{"compound": "Pb4HgS3Se2", "space_group": "No. 107", "method": "HSEsol", "average volume per atom [Å3/atom]": 25.7}
{"compound": "BeZnTe2", "space_group": "P-4m2", "method": "OFR2", "average volume per atom [Å3/atom]": 25.0}
{"compound": "MgZn4Se2Te3", "space_group": "R3m", "system": "+2% uniaxial strain along [1-100]", "method": "HSE12", "average volume per atom [Å3/atom]": 27.6}
{"compound": "MgCuZn2", "space_group": "No. 139", "method": "PET-MAD-S 1.6 (machine-learned potential)", "average volume per atom [Å3/atom]": 14.4}
{"compound": "NbCu2Zn3", "space_group": "P4/mmm", "method": "r2SCAN", "average volume per atom [Å3/atom]": 13.6}
{"compound": "Mg2CdO3", "space_group": "No. 164", "method": "LDA", "average volume per atom [Å3/atom]": 10.2}
{"compound": "beta-Sn", "space_group": "I41/amd", "system": "+2.4% biaxial strain in the (100) plane", "method": "MS1", "average volume per atom [Å3/atom]": 27.2, "experimental value": "unstrained Sn (I41/amd): volume = 27.06 Å³/atom (298 K, diffraction)"}
{"compound": "1T-HfSe2", "system": "-1.6% [11-20] uniaxial strain", "method": "LDA", "average volume per atom [Å3/atom]": 22.9}
{"compound": "RbAgSe", "space_group": "No. 129", "method": "PET-OMat-S (machine-learned potential)", "average volume per atom [Å3/atom]": 29.1}
{"compound": "1T-HfS2", "space_group": "No. 164", "method": "LDA", "average volume per atom [Å3/atom]": 20.7}
{"compound": "BeCdSe2", "space_group": "Cm", "system": "at 1.5 GPa", "method": "PBEsol", "average volume per atom [Å3/atom]": 21.3}
{"compound": "PbSn3Se4", "space_group": "Cmmm", "method": "optB88-vdW", "average volume per atom [Å3/atom]": 28.2}
{"compound": "InSnAs", "space_group": "No. 216", "method": "MS-B86bl", "average volume per atom [Å3/atom]": 28.5}
{"compound": "AlHfIr2", "space_group": "No. 225", "method": "rev-vdW-DF2", "average volume per atom [Å3/atom]": 15.7}
{"compound": "BaPdCuSi", "space_group": "No. 160", "method": "r2SCAN", "average volume per atom [Å3/atom]": 22.2}
{"compound": "GaAlBiSb", "space_group": "Cc", "method": "PBEsol", "average volume per atom [Å3/atom]": 30.3}
{"compound": "PtHg5", "space_group": "No. 65", "method": "PBEsol", "average volume per atom [Å3/atom]": 20.0}
{"compound": "VSnSSe3", "space_group": "No. 8", "method": "r²SCAN+rVV10", "average volume per atom [Å3/atom]": 23.0}
{"compound": "AuScS2", "space_group": "No. 166", "method": "PET-OMAD-S (machine-learned potential)", "average volume per atom [Å3/atom]": 21.9}
{"compound": "AuF2", "space_group": "No. 64", "system": "+2% [001] uniaxial strain", "method": "optB88-vdW", "average volume per atom [Å3/atom]": 15.7}
{"compound": "Zr4TiIn", "space_group": "No. 123", "method": "OFR2", "average volume per atom [Å3/atom]": 21.5}
{"compound": "Sc3MoRu2", "space_group": "P4/mmm", "method": "PET-OMAD-S (machine-learned potential)", "average volume per atom [Å3/atom]": 16.5}
{"compound": "Ba2AuCu", "space_group": "No. 160", "system": "+2.4% [1-100] uniaxial strain", "method": "optB88-vdW", "average volume per atom [Å3/atom]": 38.4}
{"compound": "ordered Mg0.5Cd0.5PbSb2", "space_group": "No. 82", "method": "LDA", "average volume per atom [Å3/atom]": 34.4}
{"compound": "Nb2OsNiSn2", "space_group": "No. 122", "method": "r2SCAN", "average volume per atom [Å3/atom]": 18.9}
{"compound": "KRbAl2S4", "space_group": "Pm", "method": "SevenNet-0 (machine-learned potential)", "average volume per atom [Å3/atom]": 32.4}
{"compound": "tetragonal scheelite BiVO4", "space_group": "No. 88", "system": "-1% [001] uniaxial strain", "method": "r2SCAN", "average volume per atom [Å3/atom]": 12.7, "experimental value": "unstrained BiVO4 (Pbcn): volume = 13.46 Å³/atom (diffraction)"}
{"compound": "TiNbAl6", "space_group": "C2/m", "method": "AM05", "average volume per atom [Å3/atom]": 15.6}
{"compound": "BaSiN2", "space_group": "I-42d", "method": "HSE06", "average volume per atom [Å3/atom]": 14.3, "experimental value": "BaSiN2 (Cmce): volume = 15.09 Å³/atom (150 K, diffraction)"}
{"compound": "MgCu4P2", "space_group": "No. 136", "method": "SevenNet-0 (machine-learned potential)", "average volume per atom [Å3/atom]": 13.5}
{"compound": "RbAuS", "space_group": "No. 63", "method": "r2SCAN", "average volume per atom [Å3/atom]": 30.3, "experimental value": "volume = 29.63 Å³/atom (diffraction)"}
{"compound": "ZrSn2Se4Te2", "space_group": "No. 156", "system": "-0.75% equibiaxial strain in (0001)", "method": "r²SCAN+D3(BJ)", "average volume per atom [Å3/atom]": 27.7}